{"compound": "NaSrZnBi", "space_group": "F4̄3m", "method": "DFT (PBEsol)", "formation energy from the elements [eV per atom]": -0.4}
{"compound": "LiCuAl₂Se₂S₂", "space_group": "P4̄", "system": "(2+2) SL", "method": "DFT (PBEsol)", "remark": "doubtful", "harmonic average of the effective mass of holes over crystal directions [m₀]": 1.133}
{"compound": "MgAsP", "space_group": "C222", "system": "(2+2) SL", "method": "r2SCAN meta-GGA", "average electron effective mass [m₀]": 0.19}
{"compound": "ZrPtNiCd", "space_group": "F4̄3m", "method": "AM05", "average DOS within approximately ±0.4 eV of the Fermi level [states/eV per atom]": 0.677}
{"compound": "Zr₆Ga₂CN", "space_group": "C2/m", "system": "(1+1) SL", "method": "r2SCAN meta-GGA", "formation energy from the elements [eV per atom]": -1.0}
{"compound": "Ta₆FeRu", "space_group": "Amm2", "system": "(1+1) SL", "method": "r2SCAN meta-GGA", "formation energy from the elements [eV per atom]": -0.1}
{"compound": "Li2YAg", "space_group": "F-43m", "method": "DFT (PBEsol)", "mean atomic volume [Å^3/atom]": 20}
{"compound": "BaGe2", "space_group": "P-3m1", "method": "HSE06 hybrid DFT", "remark": "doubtful: it includes the strain energy of another functional's geometry", "formation energy from the elements [eV per atom]": -0.6}
{"compound": "cubic antiperovskite Ca3GeO", "space_group": "Pm-3m", "method": "SOGGA", "mean atomic volume [Å^3/atom]": 20, "experimental value": "volume = 21.14 Å³/atom (diffraction)"}
{"compound": "CsSbS₂", "space_group": "R3m", "method": "r2SCAN+rVV10", "remark": "doubtful: it includes the strain energy of another functional's geometry", "formation energy from the elements [eV per atom]": -0.8}
{"compound": "HfZrAl3", "space_group": "C2", "system": "4 + 4 superlattice", "method": "r2SCAN meta-GGA", "mass per unit volume [g/cm^3]": 6.384, "average nearest-neighbour interatomic distance [Å]": 2.720, "a-axis lattice constant [Å]": 13.85, "lattice parameter b [Å]": 5.526, "lattice constant c [Å]": 9.536, "β angle of the conventional unit cell [degrees]": 90.01}
{"compound": "HfZrB", "space_group": "P2/c", "system": "(2+2) SL", "method": "MACE-MPA-0 (machine-learned potential)", "compression modulus [GPa]": 131}